Simulation summary

Within PBEsol, the indium aluminum selenide InAlSe$_3$ (C2/m, #12) is found to have a theoretical density of 5.252 g/cm3, an avg. NN distance r$_{NN}$ of 2.542 Å, an a-axis lattice constant of 16.34 Å, a lattice constant b of 3.930 Å, a lattice parameter c of 7.647 Å and a β (conventional cell) of 102.8 deg. the indium arsenide InAs (+1.5% (110) biaxial strain) was studied in PBE, where its theoretical density equals 5.251 g/cm3, its avg. NN distance r$_{NN}$ equals 2.683 Å, its shortest center-to-vertex distance in the As coordination polyhedron equals 2.683 Å, its d$_{max}$ from As to its first coordination shell equals 2.700 Å and its strain along the (110) plane normal equals -0.977 %. When unstrained InAs (sphalerite, F-43m) is measured, the density is 5.66 g/cm³. L12 PtNi$_3$ (Pm-3m, #221) was studied in PBEsol, where its theoretical density equals 13.21 g/cm3, its avg. NN distance r$_{NN}$ equals 2.545 Å, its a-axis lattice constant equals 3.600 Å and its Pt-site bond length averaged over the 12 nearest neighbours equals 2.545 Å. In experiments on PtNi3 (Pm-3m), a = 3.646 Å (295 K). Within PBEsol, ferroelectric LiTaO$_3$ is found to have a theoretical density of 7.442 g/cm3, an avg. NN distance r$_{NN}$ of 1.945 Å, an a-axis lattice constant of 5.144 Å, a lattice parameter c of 13.78 Å and a shortest distance between tantalum and a neighbouring atom of 1.922 Å. Experiment gives it a density of 7.46 g/cm³ (trigonal (3m), single crystal) and a = 5.153, c = 13.755 Å (rhombohedral).